Calculated properties

compound  symmetry  system  method  remark  result  experimental value
SrTi<sub>2</sub>GeO<sub>6</sub>  P4/mmm, #123  under an applied pressure of 4 GPa  mBJ  doubtful  electron band mass 0.74 m_0  -
MgCu<sub>2</sub>TiO<sub>4</sub> (magnesium copper titanium oxide)  C2/m, #12  (100) in-plane biaxial strain of +3%  GLLB-SC  -  computed minimum direct band gap 2.775 eV  -
w-boron nitride  -  -  PBE  -  volume per atom 6.0 Å³/atom  BN (F-43m): volume = 5.91 Å³/atom (diffraction)
Ga<sub>3</sub>AsP<sub>2</sub>O<sub>12</sub>  C2, #5  (001) in-plane biaxial strain of +1.6%  PBEsol  doubtful  hole conductivity effective mass (directional harmonic mean) 3.887 m_0  -
Hg2Cd2S3Se  P3m1  -  HSE06  -  computed minimum direct band gap 0.644 eV  -
Cu<sub>4</sub>AlGa<sub>3</sub>O<sub>8</sub> (copper aluminum gallium oxide)  P-3m1, #164  (0001) in-plane biaxial strain of +1.2%  PBE  -  volume per atom 11.3 Å³/atom  -
VRuNb<sub>2</sub>O<sub>8</sub> (vanadium ruthenium niobium oxide)  Immm, #71  (001) in-plane biaxial strain of +2%  PBEsol  doubtful  length of lattice vector a 6.021 angstrom; cell parameter along the b axis 6.769 angstrom; c-axis length 6.622 angstrom; density 5.732 g/cm^3; ⟨d<sub>NN</sub>⟩ 1.987 angstrom; shortest Ru–neighbor distance in the first coordination shell 1.997 angstrom  -
β-trisilicon tetranitride  P6<sub>3</sub>/m, #176  P63/m starting geometry  vdW-DF-C09  -  formation energy from the elements -1.41 eV per atom  formation enthalpy = -828 kJ/mol (powder, 298.15 K, fluorine combustion calorimetry)
Ge3Si  P-6m2  +2% uniaxial strain along [0001]  PBE  -  lowest zone-center optical phonon frequency (negative if imaginary) 51.44 1/cm  -
MnFe2Si  Fm-3m  -  WC  -  volume per atom 10.7 Å³/atom  volume = 10.92 Å³/atom (diffraction)
YSc<sub>3</sub>Ga<sub>3</sub>N<sub>7</sub> (yttrium scandium gallium nitride)  R3m, #160  -  PBEsol  -  density 5.796 g/cm^3; ⟨d<sub>NN</sub>⟩ 2.196 angstrom; length of lattice vector a 3.154 angstrom; c-axis length 52.99 angstrom; average nearest-neighbor distance at the 6-coordinate Ga site 2.171 angstrom  -
ordered Hf<sub>0.75</sub>Zr<sub>0.25</sub>O<sub>2</sub>  Amm2, #38  [100] axis strained uniaxially by +1.6%  r2SCAN+rVV10  doubtful  hole conductivity effective mass (directional harmonic mean) 1.196 m_0  -